{"compound": "CuPt-ordered InGaP2", "space_group": "R3m", "system": "+1% uniaxial strain along [0001]", "method": "WC", "electron effective mass [m_e]": 0.07, "lab value": "InGaP2 (partially ordered, R3m): electron mass 0.08 m_e (film, from linear shift of interface free-electron to acceptor line in GaAs/InGaP2 heterostructure, magneto-photoluminescence)"}
{"compound": "ordered Hf0.5Ti0.5O2", "space_group": "P-42_1m", "system": "ε_[100] = +0.5%, uniaxial", "method": "PBE", "orientationally averaged effective hole mass (harmonic average) [m_e]": 2.536, "energy difference ΔE with respect to the unstrained lattice [meV per atom]": 0.101, "longitudinal stress in uniaxial tension (+) or compression (−) [GPa]": 0.709}
{"compound": "S2W", "space_group": "P6_3/mmc", "system": "(0001) biaxial strain, ε = +1.6%", "method": "PBE+D3(BJ)", "ε_s": 11.8}
{"compound": "BaCaO6Zr2", "space_group": "P4/mmm", "method": "WC", "calculated E_g^dir [eV]": 3.444}
{"compound": "SrC2N2Se2", "space_group": "C2/c", "method": "optB88-vdW", "remark": "doubtful", "orientationally averaged effective hole mass (harmonic average) [m_e]": 1.854}
{"compound": "N2TaW", "space_group": "P3m1", "system": "(0001) biaxial strain, ε = -0.8%", "method": "PBEsol", "calculated energy band gap [eV]": 0.00}
{"compound": "Se4SnTi", "space_group": "P2/m", "system": "at the lattice parameters of ZrSnSe4", "method": "r2SCAN", "total density of states (TDOS) at E_F [states/eV per atom]": 0.233}
{"compound": "Ge2Te5Ti2", "space_group": "P-3m1", "system": "ε_[11-20] = +2%, uniaxial", "method": "rev-vdW-DF2", "average DOS within approximately ±0.2 eV of the Fermi level [states/eV per atom]": 0.773, "energy difference ΔE with respect to the unstrained lattice [meV per atom]": 1.992, "longitudinal stress in uniaxial tension (+) or compression (−) [GPa]": 1.137}
{"compound": "InSe", "system": "2D sheet", "method": "LDA", "valence band maximum below the vacuum level [eV]": 5.61}
{"compound": "SnMoTe4", "space_group": "P2/m", "method": "LDA", "bulk modulus B [GPa]": 44}
{"compound": "ordered WS1.25Se0.75", "space_group": "P3m1", "system": "(0001) biaxial strain, ε = -2%", "method": "GFN1-xTB (tight binding)", "calculated E_g^dir [eV]": 1.651}
{"compound": "Li2NbO6Ta", "space_group": "C2", "system": "(100) biaxial strain, ε = -1%", "method": "LDA", "electron effective mass [m_e]": 1.47}
{"compound": "ordered In0.75Al0.25P", "space_group": "P-4m2", "method": "LDA", "volume [A^3/atom]": 23.6}
{"compound": "Al2BaO6Ti", "space_group": "R32", "method": "PBEsol", "volume [A^3/atom]": 10.8}
{"compound": "NbMoReWS8", "space_group": "Pmm2", "system": "+2% biaxial strain in the (010) plane", "method": "r²SCAN+D3(BJ)", "first-shell W bond distance (max.) [Å]": 2.426, "strain perpendicular to the (010) plane [%]": -0.223}
{"compound": "w-BN", "system": "(10-10) biaxial strain, ε = -2%", "method": "non-SCC DFTB (tight binding)", "energy difference ΔE with respect to the unstrained lattice [meV per atom]": 12.40, "average in-plane stress (σ_xx + σ_yy)/2 (tensile > 0) [GPa]": -16.47}
{"compound": "cubic perovskite CoO3Sr", "system": "ferromagnetic (001) sheets with alternating magnetization", "method": "AM05", "average DOS within approximately ±0.4 eV of the Fermi level [states/eV per atom]": 0.770, "maximum local spin moment [μ_B]": 1.827, "lab value": "CoO3Sr (cubic perovskite, Pm-3m): ordered moment 2.1 μB (polycrystal, for Co, electrochemical synthesis)"}
{"compound": "MoS2", "system": "2D sheet, biaxial in-plane strain ε = +1%", "method": "PBE", "valence band maximum below the vacuum level [eV]": 5.85}
{"compound": "cubic ReO3", "space_group": "Pm-3m", "method": "PBE", "heat of formation [eV atom⁻¹]": -1.65, "lab value": "formation enthalpy -588.9 kJ/mol (298 K, Barin thermochemical tables)"}
{"compound": "NbPtSi2", "space_group": "Pmmm", "method": "PET-MAD-S 1.6 (machine-learned potential)", "heat of formation [eV atom⁻¹]": -0.51}
{"compound": "CHf2N", "space_group": "C2/m", "system": "C2/m ordered phase", "method": "PW91", "calculated energy band gap [eV]": 0.00}
{"compound": "AlAsFeMn", "space_group": "P2_1", "system": "ε_[100] = +1%, uniaxial", "method": "LAK", "average DOS within approximately ±0.2 eV of the Fermi level [states/eV per atom]": 0.447, "spin polarisation in the vicinity of the Fermi level [%]": -6.51, "maximum local spin moment [μ_B]": 2.860}
{"compound": "Ge4Ir3La2Mn3", "space_group": "P2/m", "method": "PBEsol", "heat of formation [eV atom⁻¹]": -0.50}
{"compound": "cubic perovskite BaMoO3", "space_group": "Pm-3m", "method": "PBE", "a-axis length [Å]": 4.060, "density ρ [g/cm3]": 6.979, "⟨d_NN⟩ [Å]": 2.198, "shortest Mo nearest-neighbour distance [Å]": 2.030, "first-shell Mo bond distance (max.) [Å]": 2.030, "lab value": "a = 4.04 Å (perovskite type), density 7.079 g/cm³ (perovskite type, X-ray cell volume)"}